{"compound": "NiAgCu2Al6", "space_group": "P3m1", "system": "(11-20) surface, 8.3 Å film", "method": "LDA", "work function [eV]": 4.59}
{"compound": "Ba2IrAuGe", "space_group": "P4/nmm", "system": "(110) surface, 8.7 Å film", "method": "HSE", "calculated band gap [eV]": 0.00}
{"compound": "CuRh2Si", "space_group": "No. 225", "method": "r2SCAN+SOC", "density of states within about 0.4 eV of the Fermi level [states/eV per atom]": 0.423}
{"compound": "InZn2LaMg", "space_group": "No. 119", "system": "Ge substitutional on In, sublattice concentration 1/5", "method": "HSE", "density of states within about 0.4 eV of the Fermi level [states/eV per atom]": 0.401}
{"compound": "Ga3AlCd4As4S4", "space_group": "No. 160", "method": "HSE", "energy of mixing from CdGaAsS and CdAlAsS in the R3m structure [meV/atom]": 0.521}
{"compound": "Mo2VCsO8", "system": "(10-10)-oriented film, roughly 15 angstroms thick", "method": "r²SCAN", "ionization energy [eV]": 4.49}
{"compound": "AgCo", "space_group": "No. 156", "system": "(11-20) facet, film 8.1 angstroms in thickness", "method": "HSE12", "remark": "doubtful: the cells may be in different spin or electronic states, so their differences needn't come from the stated change", "magnetic moment [μB per atom]": 1.01}
{"compound": "CuTi2Sb3", "space_group": "P-4m2", "system": "Ge substituting for Sb (5-fold site), 1 in 12", "method": "GGA-PBEsol", "density of states within about 0.4 eV of the Fermi level [states/eV per atom]": 0.711}
{"compound": "MoTe2", "space_group": "No. 186", "system": "isolated sheet, 3-layer", "method": "r2SCAN+rVV10", "remark": "doubtful", "electron affinity [eV]": 3.93, "experiment": "MoTe2 (P63/mmc): electron affinity 4.14 eV (film, 5.6 nm, UPS valence edge combined with the Tauc gap)"}
{"compound": "Sr3As2", "space_group": "No. 71", "system": "(100) facet, film 6.8 angstroms in thickness", "method": "GGA-PBEsol", "work function [eV]": 2.99}
{"compound": "TiNb", "space_group": "I4/mmm", "method": "vdW-DF2", "density of states within about 0.2 eV of the Fermi level [states/eV per atom]": 1.882}
{"compound": "Sr2SiO4", "space_group": "No. 70", "method": "MACE-MPA-0 (machine-learned potential)", "bulk modulus [GPa]": 84}
{"compound": "In3Au3Sb", "space_group": "No. 148", "method": "r²SCAN", "formation energy [eV per atom]": -0.12}
{"compound": "ZnMnHg4Mg2Te8", "space_group": "No. 121", "method": "PBEsol+DMFT", "largest lasting moment of a d shell in the paramagnet [μB]": 4.823, "largest instantaneous moment of a d shell [μB]": 4.842}
{"compound": "Hf6NbC4N3", "space_group": "Cm", "system": "neutral N vacancy (site 2 of 3), 42-atom cell", "method": "v2-sregTM", "density of states within about 0.4 eV of the Fermi level [states/eV per atom]": 0.212}
{"compound": "NbYAsO", "space_group": "No. 129", "method": "r²SCAN", "lattice constant a [Å]": 3.956, "lattice constant c [Å]": 9.024}
{"compound": "ZnCd2SSe2", "space_group": "No. 156", "system": "neutral H interstitial, 36-site supercell", "method": "HSE", "calculated widest gap near the Fermi level [eV]": 1.316, "calculated gap between filled and empty levels [eV]": 0.000}
{"compound": "Ga2RhSc3", "space_group": "No. 123", "system": "(110) facet, film 4.6 angstroms in thickness", "method": "r²SCAN", "density of states within about 0.2 eV of the Fermi level [states/eV per atom]": 1.082}
{"compound": "SrMg2F6", "space_group": "P-31m", "method": "r²SCAN", "calculated widest gap near the Fermi level [eV]": 8.001, "calculated gap between filled and empty levels [eV]": 8.001}
{"compound": "InLiS2", "space_group": "No. 33", "system": "(100) facet, film 6.9 angstroms in thickness", "method": "GGA-PBEsol", "ionization energy [eV]": 6.00}
{"compound": "Nb2Ta3CN4", "space_group": "No. 156", "system": "neutral N antisite on the C site, 40-atom supercell, elemental reference states", "method": "GGA-PBEsol", "formation energy [eV]": -2.20}
{"compound": "C15 TaV2", "space_group": "Fd-3m", "method": "GGA-PBEsol", "density of states within about 0.4 eV of the Fermi level [states/eV per atom]": 1.321}
{"compound": "BiSnAu2In", "space_group": "No. 12", "system": "(001) facet, film 8.1 angstroms in thickness", "method": "LDA (VWN)", "density of states within about 0.2 eV of the Fermi level [states/eV per atom]": 0.391}
{"compound": "Ta5Pt", "space_group": "Cmmm", "system": "(010) surface, 6.7 Å film", "method": "GGA-PBEsol", "work function [eV]": 4.75}
{"compound": "In3Fe13", "space_group": "No. 38", "method": "GGA-PBEsol", "density of states within about 0.4 eV of the Fermi level [states/eV per atom]": 0.791, "spin polarisation near the Fermi level [%]": -24.88, "largest spin moment on one atom [μB]": 2.530}
{"compound": "SnPb4S4Se", "space_group": "No. 8", "system": "(010) facet, film 8.4 angstroms in thickness", "method": "GGA-PBEsol", "surface energy [J/m²]": 0.33}
{"compound": "AlGa3In4Se8", "space_group": "No. 111", "system": "neutral In vacancy, 32-atom supercell, elemental reference states", "method": "HSE", "remark": "doubtful: it includes the strain energy of another functional's geometry", "formation energy [eV]": 1.10}
{"compound": "Pt3CoFe2", "space_group": "No. 65", "method": "EAM (force field)", "lowest optical phonon at the zone centre (negative if imaginary) [cm⁻¹]": 72.30}
{"compound": "Cs2AgFeCl6", "space_group": "Fm-3m", "method": "HSE", "remark": "not the ground state", "largest spin moment on one atom [μB]": 4.175, "experiment": "ordered moment 3.5 μB (for Fe, 1.5 K, neutron powder diffraction)"}
{"compound": "D019 Ir3W", "space_group": "No. 194", "system": "Pt substitutional on W, sublattice concentration 1/6", "method": "GGA-PBEsol", "density of states within about 0.4 eV of the Fermi level [states/eV per atom]": 0.701}
{"compound": "Zr2N", "space_group": "No. 141", "system": "As substitutional on N, sublattice concentration 1/10", "method": "r2SCAN+D3(BJ)-ATM", "substitution energy [eV]": 3.94}
{"compound": "ScSbSe2Te", "space_group": "P1", "system": "As substituting for Te (next to 2 Sb and 1 Sc), 1 in 6", "method": "rMS-RPBEl", "remark": "doubtful: it includes the strain energy of another functional's geometry", "substitution energy [eV]": 0.98}